With DFT-r2SCAN, we obtain for Al4B6O15 (space group R3) a band gap at 300 K in r2SCAN of 5.52 eV.
With DFT-r2SCAN, we obtain for lithium niobite (LiNbO₂) (space group No. 160) a band gap at 300 K in r2SCAN of 1.50 eV.
Calculations on SiB3 (space group Imma) with DFT-r2SCAN yield a band gap at 300 K in r2SCAN of 1.36 eV. Experimentally, it has a band gap of 2.0 eV (diffuse reflectance).